Calculated properties

Within RPBE, AlB2-type ZrB2 (P6/mmm) (at 2.5 GPa) is found to have a mean atomic volume of 10 Å³/atom. Experiment gives ZrB2 (P6/mmm) at ambient pressure a volume of 10.18 Å³/atom (diffraction).
monoclinic Ga2S3 (Cc) was studied in GGA-PBEsol, where its mean atomic volume equals 21 Å³/atom. Experiment gives it a volume of 21.34 Å³/atom (294 K, diffraction).
Within r²SCAN, TiNbC (P3m1) is found to have a mean atomic volume of 14 Å³/atom.
tetragonal Na2HgO2 (I4/mmm) ((001) plane strained biaxially by -1.5%) was studied in PBE+D3, where its mean atomic volume equals 16 Å³/atom. Experimentally, unstrained Na2HgO2 (I4/mmm) has a volume of 15.58 Å³/atom (diffraction).
Within r2SCAN+rVV10, half-Heusler LiZnAs (F-43m) (4 GPa) is found to have a mean atomic volume of 16 Å³/atom.
Within PET-OMat-S (machine-learned potential), CsCl-type ZrRu is found to have a mean atomic volume of 17 Å³/atom. In the lab, ZrRu (Pm-3m) shows a volume of 17.21 Å³/atom (diffraction).
delta-TiH2 (Fm-3m) (3 GPa) was studied in SCAN, where its mean atomic volume equals 7 Å³/atom. As measured, TiH2 (Fm-3m) at ambient pressure has a volume of 7.42 Å³/atom (diffraction).
Within PET-OMat-S (machine-learned potential), hexagonal Ag3Rh (P-6m2) is found to have a mean atomic volume of 17 Å³/atom.